SrCuSn2 (Cmcm): calculated and measured properties

### Volume
| source | value | notes |
|---|---|---|
| measured | 25.24 Å³/atom | diffraction |
| PET-OMat-S (machine-learned potential) | 26.09 Å³/atom | calculated |
| DFT-PBEsol | 24.7 Å³/atom | calculated |
| DFT-r2SCAN | 25.47 Å³/atom | calculated |
| r²SCAN+rVV10 | 25.05 Å³/atom | calculated |
| DFT-PBE | 26.13 Å³/atom | calculated |